Calculated properties

With DFT-PBEsol, we obtain for chalcopyrite CuInS2 (I-42d) (at 1.5 GPa) (remark: doubtful: the gap is so narrow that the bands may be crossed or inverted) a calculated band gap of 0.1 eV. Experiment gives CuInS2 (chalcopyrite, I-42d) at ambient pressure a band gap of 1.55 eV.
With DFT-PBEsol, we obtain for a sheet of InCl3 (on the lattice of InBr3) a mean electron effective mass of 0.76 electron masses.
With DFT (LDA), we obtain for intermetallic CoPd (R-3m) a net magnetic moment of 1.1 μB per atom. Measurements on CoPd (alloy, Fm-3m) find a saturation moment per atom of 1.165 μB (magnetic induction).
Calculations on yttrium monoselenide (YSe) (F-43m) with DFT (LDA) yield a density of states within about 0.2 eV of the Fermi level of 0.625 states/eV per atom, a mean Fermi velocity of 5.066 10⁵ m/s, a shear modulus (Hill average) of 5.85 GPa, a Young's modulus (Hill average) of 17.00 GPa, a Poisson's ratio (Hill average) of 0.453 and a longitudinal speed of sound in a polycrystal of 3.858 km/s.
Calculations on intermetallic TiNb3W3Al (R3) with DFT (LDA) yield a density of states within about 0.2 eV of the Fermi level of 0.663 states/eV per atom.
Calculations on the manganese zirconium oxide MnZr3O8 (R-3m) (same cell size and shape as MnRh3O8) with r2SCAN+rVV10 yield a largest spin moment on one atom of 2.784 μB and a median energy of the optical transitions of 7.611 eV.
With optB88-vdW+U, we obtain for the barium cobalt uranium oxide Ba2CoUO6 (Fm-3m) a largest spin moment on one atom of 2.408 μB.
With AM05, we obtain for Ba4 Ga6 O12 S1 (I-43m) a calculated band gap of 2.2 eV.
With DFT-PBEsol, we obtain for the lead zinc sulfide PbZn4S5 (I4/mmm) a density of states within about 0.2 eV of the Fermi level of 0.123 states/eV per atom.
With DFT-r2SCAN, we obtain for Al6 B1 N6 Sb1 (R3m) a volume of 12 Å³ per atom.
Calculations on the gold silver sulfide AuAgS4 (P2/c) with DFT-HSE06 yield a shortest distance from S to its first shell of neighbours of 2.038 Å and a longest distance from S to its first shell of neighbours of 2.038 Å.
Calculations on intermetallic ZrMnPd6 (P4/mmm) (same cell size and shape as TaMnPd6) with PBEsol+SOC yield a density of states within about 0.2 eV of the Fermi level of 0.568 states/eV per atom, a largest spin moment on one atom of 3.809 μB and a largest orbital moment on one atom, in size of 0.009 μB.
With DFT-r2SCAN, we obtain for ordered Sb0.5P0.5As2Al2 (Imm2) (at p = 4 GPa) a longest distance from Sb to its first shell of neighbours of 2.763 Å and a change in volume of -5.270 %.
With LDA (VWN), we obtain for Pd2CuAl (Fm-3m) a density of states within about 0.2 eV of the Fermi level of 0.422 states/eV per atom and a mean Fermi velocity of 7.249 10⁵ m/s.
With GFN1-xTB (tight binding), we obtain for C5 Si6 Sn1 (P3m1) (at p = 1 GPa) a density of states within about 0.4 eV of the Fermi level of 0.271 states/eV per atom.
With DFT-HSE06, we obtain for W2IrPt (Pmmm) (remark: doubtful: it includes the strain energy of another functional's geometry) a formation energy of -0.3 eV per atom.